Compound; Space group; System; observed; Method; Remark; Result
monoclinic CdCu5O6; No. 8; -; -; LDA; -; mean distance from the Cu site to its 4 nearest neighbours 1.918 Å
tetragonal OZn; No. 136; under 6 GPa; OZn (zincite, P63mc) at ambient pressure: density = 5.68 g/cm³ (from specific gravity); PBEsol; -; "lattice constant a 5.406 Å; lattice constant c 3.251 Å; density 5.689 g/cm³; mean distance to the nearest neighbour 1.914 Å; shortest distance from Zn to its first shell of neighbours 1.914 Å; longest distance from Zn to its first shell of neighbours 1.989 Å"
PbSi4C4Sn; P3m1; +2.4% biaxial strain in the (0001) plane; -; rev-vdW-DF2; doubtful; energy relative to the unstrained cell 17.00 meV/atom
rhombohedral ordered Hf0.5Ti0.5S2; No. 166; -; -; PBE; -; density of states within about 0.2 eV of the Fermi level 0.397 states/eV per atom
beta-Ge3N4; P63/m; -1.2% biaxial strain in the (0001) plane; -; PET-OMAD-S (machine-learned potential); -; volume 12.1 Å³ per atom
1T-PdTe2; -; -; formation enthalpy = -75.75 kJ/mol, or -0.2617 eV/atom (298.15 K, solution calorimetry); rev-vdW-DF2; -; formation energy -0.33 eV per atom
cubic Ba3Se6W; No. 225; -; -; PBE; doubtful; density of states within about 0.2 eV of the Fermi level 0.435 states/eV per atom
tetragonal AgAl2Co2Ni; No. 115; -; -; SevenNet-0 (machine-learned potential); -; formation energy 0.18 eV per atom
1T-SnSe2; P-3m1; +2.4% biaxial strain in the (0001) plane; unstrained SnSe2 (CdI2 type (C6), P-3m1): smallest direct gap = 1.62 eV (direct transition, optical absorption); GW (G0W0 from PBE); doubtful: the step to a band edge, which was taken from another method's bands, may not hold here; calculated smallest direct gap 0.679 eV
alpha-MoNa2O4; -; uniaxial [001] strain of +0.5%; unstrained MoNa2O4 (Fd-3m): volume = 13.50 Å³/atom (298 K, diffraction); r2SCAN; -; volume 13.3 Å³ per atom
MnMoGe2; P21; +1% biaxial strain in the (001) plane; -; PBE; -; "lattice constant a 4.983 Å; lattice constant b 4.931 Å; lattice constant c 4.913 Å; density 8.148 g/cm³; mean distance to the nearest neighbour 2.505 Å; shortest distance from Ge to its first shell of neighbours 2.497 Å"
Ga2NP; P-6m2; -; -; r2SCAN; doubtful: it includes the strain energy of another functional's geometry; formation energy 0.36 eV per atom
orthorhombic CsCuS4Y2; No. 63; -; -; r²SCAN+rVV10; doubtful; hole mass (harmonic mean over directions) 0.772 m_e
cubic Cu3S4Sb; No. 217; -; Cu3S4Sb (famatinite, I-42m): density = 4.52 g/cm³; r2SCAN; -; "density 5.095 g/cm³; mean distance to the nearest neighbour 2.477 Å; lattice constant a 6.598 Å; mean distance from the Cu site to its 4 nearest neighbours 2.726 Å"
orthorhombic O9Pb3Sn2Zr; No. 25; +1% (001) biaxial strain; -; PET-OMAD-S (machine-learned potential); -; volume 14.1 Å³ per atom
hexagonal Mn3Sn; No. 194; -; -; PBE; doubtful; "density of states within about 0.2 eV of the Fermi level 0.865 states/eV per atom; spin polarisation near the Fermi level 8.49 %"
rhombohedral CdMgSSe; No. 160; -; -; GLLB-SC; -; hole mass (harmonic mean over directions) 0.508 m_e
PtS2; -; 2D sheet; -; HSE06; -; calculated smallest direct gap 2.840 eV
tetragonal AlNbO4; No. 115; in the unit cell of ScNbO4; -; PBE; -; calculated band gap 1.78 eV
Au2In; P63/mmc; on the lattice of Cu2In; -; r2SCAN; -; density of states within about 0.2 eV of the Fermi level 0.147 states/eV per atom
TaNbCo6; P-6m2; -; -; PW91; -; volume 12.0 Å³ per atom
tetragonal ordered Zr0.5Ti0.5N; No. 123; -; -; PBE; -; "density of states within about 0.2 eV of the Fermi level 0.435 states/eV per atom; mean Fermi velocity 6.998 10⁵ m/s; shear modulus (Hill average) 164.1 GPa; Young's modulus (Hill average) 405.6 GPa; elastic constant C11 462.5 GPa; elastic constant C12 182.5 GPa"
trigonal MoPtSe2Te2; No. 156; -; -; HSE06; -; calculated band gap 0.00 eV
hexagonal CdTe; -; -; CdTe (F-43m): shear modulus = 14.2 GPa, Young's modulus = 38.4 GPa; PBEsol; -; "shear modulus (Hill average) 13.81 GPa; Young's modulus (Hill average) 37.32 GPa; elastic constant C11 61.11 GPa; elastic constant C12 35.07 GPa; elastic constant C13 28.35 GPa"
monoclinic ordered Ge1.5Si1.5N4; No. 5; -; -; HSE06@PBE; -; calculated band gap 4.22 eV
SeSnTe; -; 2D sheet; -; PBE; doubtful; work function 5.00 eV
orthorhombic ordered InP0.75As0.25; No. 38; -; -; r2SCAN; -; formation energy -0.37 eV per atom
tetragonal Cu2Si4TaY; No. 99; +0.8% (110) biaxial strain; -; PBEsol; -; strain normal to the (110) plane -0.440 %
SnGe2SiO8; Pmmm; -2% uniaxial strain along [010]; -; rigid-ion Morse (force field); -; "energy relative to the unstrained cell 4.968 meV/atom; uniaxial stress, positive in tension -8.314 GPa"
HfSeTe; -; 2D sheet, +3% in-plane biaxial strain; -; HSE06; -; calculated smallest direct gap 1.403 eV
rhombohedral Ca4CrO12Re2; No. 166; -; -; PBE+U; -; formation energy -2.67 eV per atom
monoclinic CdO3Sn; No. 12; +2.4% strain along the [010] axis, no transverse cell relaxation; -; r2SCAN; -; electron effective mass 0.21 electron masses